Simulation summary

[rev-vdW-DF2] ordered Al0.5In1.5O3 in R3, #146: volume = 11.7 Å³ per atom
[PET-MAD-S 1.6 (machine-learned potential)] Sc2PCl3 in P4/mmm, #123, ε_[110] = -1.5%, uniaxial: volume = 22.7 Å³ per atom
[DFT (PBE)] TiPdGe in P-62m, #189: volume = 15.9 Å³ per atom; vs measured: volume 15.52 Å³/atom (293 K, diffraction)
[MACE-MPA-0 (machine-learned potential)] selenium in C2/m, #12, pressure: 1.5 GPa (remark: doubtful: it relaxed to a cell whose proportions differ from the given one's by over 8%): volume = 22.9 Å³ per atom; vs measured: Se (P21/c) at ambient pressure: volume 30.13 Å³/atom (diffraction)
[DFT (PBEsol)] ordered Ga0.5Al0.5As in Pmn21, #31: volume = 22.8 Å³ per atom
[DFT (PBEsol)] ThTc2Si2 in I4/mmm, #139, (001) biaxial strain, ε = +1.6%: volume = 17.5 Å³ per atom
[vdW-DF-cx] HgZrN2 in R-3m, #166: volume = 13.3 Å³ per atom
[SevenNet-l3i5 (machine-learned potential)] Nb3TiO8 in C2/m, #12: volume = 11.9 Å³ per atom
[rigid-ion Morse (force field)] cubic perovskite barium titanium oxide, (001) biaxial strain, ε = -2.4%: volume = 12.6 Å³ per atom; vs measured: unstrained BaTiO3 (Pm-3m): volume 12.89 Å³/atom (diffraction)
[DFT (PBEsol)] Hf5SiN8 in R-3m, at 10 GPa: volume = 11.7 Å³ per atom
[DFT (PBEsol)] Li2SrGa2 in I4/mmm, +2% biaxial strain in the (001) plane: volume = 22.0 Å³ per atom
[DFT (PBEsol)] Co2PtCu in Cm, #8: volume = 12.0 Å³ per atom
[r2SCAN+D4] Cu2O in Pn-3m: volume = 12.7 Å³ per atom; vs measured: volume 12.96 Å³/atom (diffraction)
[EAM (force field)] Fe2Co2PtNi7 in Pmm2, #25, (001) biaxial strain, ε = +4.5%: volume = 11.3 Å³ per atom
[PET-OMAD-S (machine-learned potential)] KSnClI2 in P4/mmm, #123, pressure: 4 GPa: volume = 35.0 Å³ per atom
[MACE-MPA-0 (machine-learned potential)] Ti2TaNbO8 in C2/m: volume = 11.5 Å³ per atom
[DFT (r2SCAN)] Pb3Zr2TiO9 in Amm2, -4.5% biaxial strain in the (100) plane: volume = 13.2 Å³ per atom
[DFT-LDA] wurtzite gallium(III) phosphide: volume = 19.7 Å³ per atom; vs measured: GaP (F-43m): volume 20.24 Å³/atom (diffraction)
[PBEsol+D3] gallium(II) sulfide in Fm-3m, #225: volume = 17.1 Å³ per atom; vs measured: GaS (P63/mmc): volume 21.57 Å³/atom (diffraction)
[DFT (PBE)] ZrNbCN in P4mm: volume = 11.8 Å³ per atom
[DFT (PBEsol)] TiMoS3 in P21/m, #11: volume = 16.2 Å³ per atom
[PET-OMAD-S+D3(BJ) (machine-learned potential)] Sn3GeSi2N8 in Pm, #6, (100) biaxial strain, ε = +0.75%: volume = 13.2 Å³ per atom
[DFT-LDA] ordered Zr0.25Ti0.75O2 in P-4m2, #115: volume = 11.7 Å³ per atom
[DFT (r2SCAN)] Sc2PCl in Fmmm, #69, pressure: 9 GPa: volume = 18.0 Å³ per atom
[SevenNet-0+D3(BJ) (machine-learned potential)] W2SSeTe2 in P3m1, +1.5% biaxial strain in the (0001) plane: volume = 21.9 Å³ per atom
[PET-OMAD-S+D3(BJ) (machine-learned potential)] TiSn3S5Se3 in P3m1, -2.4% uniaxial strain along [1-100]: volume = 21.0 Å³ per atom
[PET-OMat-S (machine-learned potential)] CaCu5-type ThIr5: volume = 17.9 Å³ per atom; vs measured: volume 17.61 Å³/atom (diffraction)
[DFT (PBE)] ErFe4B4 in P42/nmc, #137: volume = 9.7 Å³ per atom
[DFT-LDA] ordered PtGe0.375Si0.625 in Pm, #6: volume = 15.1 Å³ per atom
[DFT (r2SCAN)] ordered Al0.75Ga0.25H3 in R-3m, #166: volume = 11.5 Å³ per atom
[rigid-ion Morse (force field)] ZrTiO4 in P21212, -0.5% biaxial strain in the (010) plane: volume = 11.5 Å³ per atom
[PET-MAD-S 1.6 (machine-learned potential)] 4H-silicon: volume = 20.2 Å³ per atom; vs measured: Si (Fd-3m): volume 20.02 Å³/atom (298 K, diffraction)